First-principles data

crystal; symmetry; system; method; result; experiment
rhombohedral Br6 Cu2 Hf1; R-3, rhombohedral; -; PBEsol; electron effective mass m* 0.78 m₀; -
trigonal As2 Ca2 Sr1; P-3m1, trigonal; -; optB88-vdW; calculated E_g 1.52 eV; -
trigonal Hf1 Mo1 N3 Nb1; P312, trigonal; -; r2SCAN+rVV10; density of states within about 0.4 eV of the Fermi energy 0.219 states/eV per atom; -
monoclinic N1 Sb1 Te1; P2_1/c, monoclinic; (001) plane strained biaxially by +3%, remaining dimensions unchanged; DD-RSH-CAM+SOC; calculated E_g 1.35 eV; -
LaYTl2Te3S; Pm; -; r2SCAN; static dielectric constant ε_0 20.2; -
orthorhombic As4 Ga1 In5 Sb2; C222, orthorhombic; -; PBEsol; average volume per atom 29.2 Å^3/atom; -
Gd2S3-type Sc2O3; Pnma; -; HISS; average volume per atom 10.2 Å^3/atom; Sc2O3 (Ia-3): volume 11.92 Å³/atom (diffraction)
rhombohedral Mg3 Se2 Te3 Zn2; R3m, rhombohedral; (10-10) biaxial strain, ε = +3%; PBEsol; out-of-plane strain ε_⊥ for the (10-10) orientation -2.682 %; -